We ran r²SCAN on InS (I4/mmm) (remark: without LO-TO splitting) and found that its highest phonon wavenumber at q = 0 (without LO–TO splitting) is 300 cm-1. As measured, InS (Pnnm) has a highest zone-centre phonon of 317.6 cm⁻¹ (single crystal, 300 K, Raman scattering).
When KY2CuS4 (Cmcm) is calculated with r2SCAN+rVV10 (remark: without LO-TO splitting), the highest phonon wavenumber at q = 0 (without LO–TO splitting) is 344 cm-1.
We ran r²SCAN on Cu2HgSiSe4 (Pmn21) (remark: without LO-TO splitting) and found that its highest phonon wavenumber at q = 0 (without LO–TO splitting) is 410 cm-1.
When AuHS (C2/m) is calculated with r2SCAN+D4 (remark: without LO-TO splitting), the highest phonon wavenumber at q = 0 (without LO–TO splitting) is 2588 cm-1.
When YCuOS (P4/nmm) is calculated with r2SCAN+rVV10 (remark: without LO-TO splitting), the highest phonon wavenumber at q = 0 (without LO–TO splitting) is 559 cm-1.
When high-temperature clinoenstatite (magnesium metasilicate) (C2/c) is calculated with r²SCAN (remark: without LO-TO splitting), the highest phonon wavenumber at q = 0 (without LO–TO splitting) is 1077 cm-1. Measurements on MgSiO3 (R-3) find a highest zone-centre phonon of 802 cm⁻¹ (powder, 293 K, Raman spectroscopy).
We ran r2SCAN+rVV10 on CsScSe2 (R-3m) (remark: without LO-TO splitting) and found that its highest phonon wavenumber at q = 0 (without LO–TO splitting) is 274 cm-1.
When Li2Si7O15 (Aem2) is calculated with r2SCAN+rVV10 (remark: without LO-TO splitting), the highest phonon wavenumber at q = 0 (without LO–TO splitting) is 1241 cm-1.
When BiSbS3 (P21/m) is calculated with PBEsol (remark: without LO-TO splitting), the highest phonon wavenumber at q = 0 (without LO–TO splitting) is 303 cm-1.
We ran r2SCAN+rVV10 on KGe2SbTe4 (C2/m) (remark: without LO-TO splitting) and found that its highest phonon wavenumber at q = 0 (without LO–TO splitting) is 169 cm-1.
When sodium tetrafluoroaurate(III) (P4/mbm) is calculated with r²SCAN (remark: without LO-TO splitting), the highest phonon wavenumber at q = 0 (without LO–TO splitting) is 591 cm-1.
When CaBe2P2 (P-3m1) is calculated with r²SCAN (remark: without LO-TO splitting), the highest phonon wavenumber at q = 0 (without LO–TO splitting) is 526 cm-1.
We ran r2SCAN+rVV10 on ErSCl (Pmmn) (remark: without LO-TO splitting) and found that its highest phonon wavenumber at q = 0 (without LO–TO splitting) is 323 cm-1.
We ran HSE06 on niobia (P2) (remark: without LO-TO splitting) and found that its highest phonon wavenumber at q = 0 (without LO–TO splitting) is 908 cm-1. In experiments on Nb2O5 (H, P2/m), the highest zone-centre phonon is 995 cm⁻¹ (298 K).
When Cs3ScGe3Cl12 (R3m) is calculated with r2SCAN+rVV10 (remark: without LO-TO splitting), the highest phonon wavenumber at q = 0 (without LO–TO splitting) is 322 cm-1.
When Rb2LiSc(BO3)2 (P-3m1) is calculated with HSE06 (remark: without LO-TO splitting), the highest phonon wavenumber at q = 0 (without LO–TO splitting) is 1176 cm-1.
When CaSi(BO3)2 (R-3) is calculated with HSE06 (remark: without LO-TO splitting), the highest phonon wavenumber at q = 0 (without LO–TO splitting) is 1285 cm-1.
We ran HSE06 on bismuth orthoniobate (Cmc21) (remark: without LO-TO splitting) and found that its highest phonon wavenumber at q = 0 (without LO–TO splitting) is 908 cm-1. Measurements on BiNbO4 (Pnna) find a highest zone-centre phonon of 894 cm⁻¹ (powder, Raman scattering at room temperature).
We ran r²SCAN on CuBeAlTe3 (I-42d) (remark: without LO-TO splitting) and found that its highest phonon wavenumber at q = 0 (without LO–TO splitting) is 470 cm-1.
We ran r2SCAN+rVV10 on caesium metagermanate (Cmcm) (remark: without LO-TO splitting) and found that its highest phonon wavenumber at q = 0 (without LO–TO splitting) is 842 cm-1.
When Ba2PtTiO6 (Fm-3m) is calculated with r²SCAN (remark: without LO-TO splitting), the highest phonon wavenumber at q = 0 (without LO–TO splitting) is 745 cm-1.
When TlZn2SbTe4 (P-3m1) is calculated with r2SCAN+rVV10 (remark: without LO-TO splitting), the highest phonon wavenumber at q = 0 (without LO–TO splitting) is 194 cm-1.
We ran r²SCAN on K3TbCl6 (R3) (remark: without LO-TO splitting) and found that its highest phonon wavenumber at q = 0 (without LO–TO splitting) is 265 cm-1.
When BaTa2O3(AsO4)2 (R32) is calculated with r²SCAN (remark: without LO-TO splitting), the highest phonon wavenumber at q = 0 (without LO–TO splitting) is 1009 cm-1.
When LiAuS (Cmme) is calculated with r²SCAN (remark: without LO-TO splitting), the highest phonon wavenumber at q = 0 (without LO–TO splitting) is 373 cm-1.
When LaCuZnP2 (P3m1) is calculated with r²SCAN (remark: without LO-TO splitting), the highest phonon wavenumber at q = 0 (without LO–TO splitting) is 331 cm-1.
When Zn2(NH2)F3 (Pnma) is calculated with r2SCAN+rVV10 (remark: without LO-TO splitting), the highest phonon wavenumber at q = 0 (without LO–TO splitting) is 3515 cm-1.
We ran r2SCAN+rVV10 on BaPb2I6 (P-31m) (remark: without LO-TO splitting) and found that its highest phonon wavenumber at q = 0 (without LO–TO splitting) is 113 cm-1.
We ran r²SCAN on Cs4NaHf3H2F19 (P21/m) (remark: without LO-TO splitting) and found that its highest phonon wavenumber at q = 0 (without LO–TO splitting) is 2916 cm-1.
We ran r²SCAN on ZrVO3(PO4) (R-3) (remark: without LO-TO splitting) and found that its highest phonon wavenumber at q = 0 (without LO–TO splitting) is 1228 cm-1.
When NaTiO(BO3) (Pnma) is calculated with r²SCAN (remark: without LO-TO splitting), the highest phonon wavenumber at q = 0 (without LO–TO splitting) is 1316 cm-1.
We ran HSE06 on beta-pearl ash (remark: without LO-TO splitting) and found that its highest phonon wavenumber at q = 0 (without LO–TO splitting) is 1461 cm-1.